Calculations on the (100) surface of ZrTiO4 (space group P-421m) (11.8 Å film) with hybrid DFT (HSE06) yield an EA of 4.23 eV.
With DFT (PBEsol), we obtain for the V_Hf^× defect in hafnium zirconate (space group I4_1/a) (24-atom cell) an average outward displacement of the defect's nearest neighbors of 0.282 Å and a displacement d_max of the most displaced host atom of 0.376 Å.
With DFT (PBEsol), we obtain for Ag5CdY3Sr6 (space group Pmc2_1) (middle pair) (remark: doubtful: the cell, or its vacuum, may be too small for this result) a pair interaction energy E_int (negative values indicate attraction) of -0.055 eV.
Calculations on AuCuRu4Sc6 (space group I4/mmm) with SevenNet-0 (machine-learned potential) yield an average volume per atom of 17.4 Å^3/atom.
Calculations on the Ga_Hf^× defect in Ga3NiRh2Hf3 (space group P31m) (27-atom cell) with rev-vdW-DF2 yield a density of states within about 0.4 eV of the Fermi energy of 0.496 states/eV per atom.
With HISS, we obtain for half-Heusler TiNiGe (space group F-43m) an average volume per atom of 14.5 Å^3/atom.
With DFT (PBEsol), we obtain for Pd2YSi (space group P6_3/mmc) a bulk modulus B of 132 GPa.
Calculations on the (10-10) face of cobalt metal (space group P6/mmm) (11.2 Å film) with DFT (r2SCAN) (remark: doubtful: it includes the strain energy of another functional's geometry) yield a surface energy σ of 2.32 J m-2. Measurements on Co (Fm-3m) find a mean surface energy of 1.95 J/m² (solid at melting point).
Calculations on a neutral Ti vacancy in Ti2WCu (space group P4/mmm) (32-atom cell) with r²SCAN+D3(BJ)-ATM yield a density of states within about 0.4 eV of the Fermi energy of 0.948 states/eV per atom.
Calculations on the Cr_Cu defect in stannite copper cadmium tin selenide (1 in 10) with DFT-LDA (remark: doubtful: the moment doesn't fit the electron count, so bands are partly filled on this k-mesh) yield a computed energy separation between the highest filled and lowest empty states of 0.000 eV.
With hybrid DFT (HSE06), we obtain for a (001)-oriented slab of Au3Pd4 (about 10 Å thick ({110} on the underlying cubic axes)) a computed bandgap energy of 0.00 eV.
With PBEsol+SOC, we obtain for AlPtU (space group P-62m) a net spin moment of 0.55 μB per atom. Measurements on AlPtU (P-62m) find a saturation moment per atom of 0.46 μB (magnetisation along the easy c axis).
Calculations on Cd8SeS3Te4 (space group Pm) with MS1 yield a hole eff. mass (directional harmonic avg.) of 0.198 m₀.
With DFT (r2SCAN), we obtain for the Mn_Si defect in hexagonal pentaniobium trisilicide (1 in 12) a lattice parameter a of 7.534 Å, a c-axis lattice parameter of 5.250 Å, a doped-site bond distance d_avg, averaged over the 11 nearest neighbours of 2.735 Å and a relative change in volume per atom of -0.173 %.
Calculations on the (11-20) face of Mo2TaCN2 (space group P-6m2) (7.2 Å film) with DFT (r2SCAN) yield a surface energy σ of 3.08 J m-2.
Calculations on TiHf3C3N (space group Amm2) with DFT (PBEsol) yield a density of states within about 0.4 eV of the Fermi energy of 0.205 states/eV per atom.
With SevenNet-l3i5 (machine-learned potential), we obtain for the (100) face of Cd5SSe4 (space group Immm) (3.9 Å film) a surface energy σ of 0.21 J m-2.
Calculations on the Al_Co defect in CoRuMg2Sb2 (space group C2/c) (1 in 4) with BEEF-vdW (remark: doubtful: it includes the strain energy of another functional's geometry) yield a substitution energy of 0.37 eV.
With optB88-vdW, we obtain for a neutral N-on-C antisite in Nb2MoCN2 (space group P3m1) (24-atom cell, from the pure elements) (remark: doubtful: it includes the strain energy of another functional's geometry) a formation energy E_f of -1.26 eV.
Calculations on V substituting for Ti in Ba2TiFeO6 (space group Fm-3m) (1 in 4) with r²SCAN+rVV10 yield a density of states within about 0.4 eV of the Fermi energy of 0.151 states/eV per atom, a spin polarization ratio near the Fermi energy of 86.62 %, a net spin magnetisation per cell of 17 μB and a maximum local spin moment of 3.703 μB.
With PBEsol+DMFT, we obtain for SnCoMn2 (space group F-43m) a computed bandgap energy of 0.00 eV.
With DFT (r2SCAN), we obtain for the P_S defect (site 1 of 2) in discandium trisulfide (space group C2/c) (1 in 30) (remark: doubtful: two programs disagree under PBEsol) a maximum local spin moment of 0.531 μB.
With PET-OMat-S+D3(BJ) (machine-learned potential), we obtain for Ga3AlRu2 (space group C2) a G_Hill of 87.05 GPa, a Young's modulus E in the Hill approximation of 223.5 GPa, a Γ-point frequency of the computational cell's topmost phonon branch of 372.1 cm⁻¹, an excess enthalpy over a mechanical mixture of Fddd RuAl2 and Fddd RuGa2 of -2.938 meV per atom, a Poisson's ratio (Hill) of 0.284 and an aggregate compressional wave velocity V_P of 5.742 km s⁻¹.
Calculations on the (001) face of In4Ag (space group I4/m) (7.3 Å film) with DFT (r2SCAN) (remark: doubtful: the cell's symmetry or starting geometry may have kept it from a lower structure) yield a surface energy σ of 0.32 J m-2.